Simulation summary

With hybrid DFT (HSE06), we obtain for Cu2NiSn (space group Fm-3m) a magnetic moment per atom of 0.00 μB per atom. Calculations on ZnMn2O4 (space group I4_1/amd, No. 141) with r²SCAN+rVV10 (remark: in its own antiferromagnetic order) yield a magnetic moment per atom of 0.00 μB per atom. Calculations on ZrIr (space group Pm-3m) with BLYP yield a magnetic moment per atom of 0.00 μB per atom. Calculations on Heusler Ni2MnSn (space group Fm-3m, No. 225) with DFT (PBEsol) yield a magnetic moment per atom of 0.99 μB per atom. Experimentally, it has a saturation moment per atom of 1 μB (L2_1 Heusler, 3 K, SQUID M(H) extrapolated from 7 T). With vdW-DF2, we obtain for CeCo3B2 (space group P6/mmm, No. 191) a magnetic moment per atom of 0.03 μB per atom. With PBE0, we obtain for srebrodolskite (Ca2Fe2O5) (remark: in its own antiferromagnetic order) a magnetic moment per atom of 0.00 μB per atom. Calculations on MoBr3 (space group Pmmn, No. 59) with DFT-LDA yield a magnetic moment per atom of 0.00 μB per atom. Calculations on GaV4S8 (space group F-43m, No. 216) with B3LYP yield a magnetic moment per atom of 0.54 μB per atom. When GaV4S8 (F-43m) is measured, the saturation moment per atom is 0.062 μB. With DFT-LDA, we obtain for NbFeSb (space group F-43m, No. 216) a magnetic moment per atom of 0.00 μB per atom. With B3LYP, we obtain for HfAu2 (space group I4/mmm, No. 139) a magnetic moment per atom of 0.00 μB per atom. Calculations on AlB2-type MnB2 (space group P6/mmm) with vdW-DF-cx (remark: in its own antiferromagnetic order) yield a magnetic moment per atom of 0.00 μB per atom. Measurements on it find a saturation moment per atom of 0.19 μB (per Mn atom, corrected for Mn3B4 impurity). With LAK, we obtain for filled skutterudite PrFe4P12 (remark: 4f moments left out) a magnetic moment per atom of 0.04 μB per atom. Calculations on L21 Co2TiGa with AM05 yield a magnetic moment per atom of 0.23 μB per atom. In experiments on Co2TiGa (Fm-3m), the saturation moment per atom is 0.188 μB (at 4.2 or 5 K). Calculations on zircon-type EuVO4 with revPBE+D3 yield a magnetic moment per atom of 1.00 μB per atom. Calculations on C15 TaV2 (space group Fd-3m, No. 227) with DFT-LDA yield a magnetic moment per atom of 0.00 μB per atom. With r²SCAN+D3, we obtain for GdN (space group Fm-3m, No. 225) a magnetic moment per atom of 3.50 μB per atom. In the lab, GdN (Fm-3m) shows a saturation moment per atom of 3.3 μB (0 K). With revPBE+D3, we obtain for Zr2Ga (space group I4/mcm, No. 140) a magnetic moment per atom of 0.00 μB per atom. Calculations on marcasite-type CrSb2 with RPBE (remark: in its own antiferromagnetic order) yield a magnetic moment per atom of 0.00 μB per atom. In experiments on CrSb2 (I4/mcm), the saturation moment per atom is 0.4 μB (saturation moment). With SCAN, we obtain for CuAl2O4 spinel (remark: in its own antiferromagnetic order) a magnetic moment per atom of 0.00 μB per atom. Calculations on chalcocyanite (CuSO4) with vdW-DF2 (remark: in its own antiferromagnetic order) yield a magnetic moment per atom of 0.00 μB per atom. With DFT (PBE), we obtain for barium hexaferrite (BaFe12O19) a magnetic moment per atom of 0.62 μB per atom. Measurements on it find a saturation moment per atom of 0.625 μB (M-type hexaferrite, magnetoplumbite). With HSE06+D3, we obtain for EuZnGeS4 (space group Fddd, No. 70) a magnetic moment per atom of 0.50 μB per atom. With r²SCAN+D3, we obtain for Ni3S2 (space group R32, No. 155) a magnetic moment per atom of 0.00 μB per atom. Calculations on Bi2MnTe4 (space group R-3m, No. 166) with vdW-DF-cx (remark: in its own antiferromagnetic order) yield a magnetic moment per atom of 0.00 μB per atom.